When tetragonal V-Ni-Ga compound VNi₂Ga (#123) is calculated with DFT-r2SCAN, the mean atomic volume is 11.8 Å^3/atom. When VNi2Ga (Fm-3m) is measured, the volume is 12.23 Å³/atom (diffraction). When tetragonal Sc-Ti-Au-Ga compound ScTiAuGa (#99) is calculated with HSE12, the mean atomic volume is 17.4 Å^3/atom. We ran DFT-r2SCAN on Hf2NbCN2 (I4mm) and found that its mean atomic volume is 11.6 Å^3/atom. When monoclinic AuGeAs₂ (#12) is calculated with PET-OMat-S (machine-learned potential), the mean atomic volume is 20.7 Å^3/atom. We ran DFT-r2SCAN on monoclinic PbBiO₂F (#11) (-0.75% uniaxial deformation along [001]) and found that its mean atomic volume is 18.2 Å^3/atom. We ran PET-OMat-S (machine-learned potential) on La2Ti4Co3Ir (Amm2) and found that its mean atomic volume is 18.5 Å^3/atom. When tetragonal lutetium nickel borocarbide (#139) (+1% uniaxial deformation along [001]) is calculated with DFT-r2SCAN, the mean atomic volume is 10.5 Å^3/atom. When B5Bi2As2Sb (R3m) is calculated with DFT-r2SCAN, the mean atomic volume is 17.3 Å^3/atom. When cubic Sr-La-Ag-In compound SrLaAgIn (#216) is calculated with MACE-MPA-0 (machine-learned potential), the mean atomic volume is 30.5 Å^3/atom. We ran DFT-HSE06 on tetragonal lanthanum rhodium zinc boride (LaRh₂Zn₂B) (#123) and found that its mean atomic volume is 16.4 Å^3/atom. We ran DFT-PBEsol on monoclinic calcium zinc germanide (CaZn₂Ge₂) (#12) and found that its mean atomic volume is 18.8 Å^3/atom. When CaZn2Ge2 (I4/mmm) is measured, the volume is 19.23 Å³/atom (diffraction). When cubic platinum antimonide (Pt₇Sb) (#225) is calculated with DFT (LDA), the mean atomic volume is 15.5 Å^3/atom. When chalcostibite CuSbS2 (Pnma) (at 4 GPa) is calculated with PET-OMat-S (machine-learned potential), the mean atomic volume is 19.8 Å^3/atom. In the lab, CuSbS2 (Pnma) at ambient pressure shows a volume of 20.69 Å³/atom (diffraction). When monoclinic calcium molybdenum oxide (Ca₂MoO₅) (#5) (at 9 GPa) is calculated with DFT-r2SCAN, the mean atomic volume is 13.6 Å^3/atom. When monoclinic BaNbSbO₆ (#8) is calculated with MACE-MPA-0+D3(BJ) (machine-learned potential), the mean atomic volume is 16.2 Å^3/atom. We ran MACE-MPA-0 (machine-learned potential) on tetragonal cesium thallium vanadium selenide (Cs₂TlVSe₄) (#121) and found that its mean atomic volume is 37.0 Å^3/atom. When monoclinic Ir-Pt-Al compound IrPtAl₄ (#12) is calculated with HISS, the mean atomic volume is 14.1 Å^3/atom. We ran MACE-MPA-0 (machine-learned potential) on Pt8Pd2ZnHg (I4/mmm) and found that its mean atomic volume is 15.8 Å^3/atom. When TaW2Mo5 (I4/mmm) is calculated with EAM (force field), the mean atomic volume is 16.0 Å^3/atom. We ran PET-MAD-S 1.6 (machine-learned potential) on orthorhombic indium gallium aluminum arsenide (In₂GaAl₃As₆) (#21) and found that its mean atomic volume is 24.6 Å^3/atom. We ran OFR2 on hexagonal Fe-Ni compound FeNi₅ (#187) and found that its mean atomic volume is 10.6 Å^3/atom. We ran r2SCAN-L on cubic indium gold bismuth antimonide (In₄Au₄BiSb₃) (#215) and found that its mean atomic volume is 26.2 Å^3/atom. We ran DFT-PBEsol on tetragonal ordered Mg₀.₅Cd₀.₅S (#123) and found that its mean atomic volume is 18.7 Å^3/atom. When BaSr3Pd (Pm-3m) is calculated with DFT-PBEsol, the mean atomic volume is 44.0 Å^3/atom.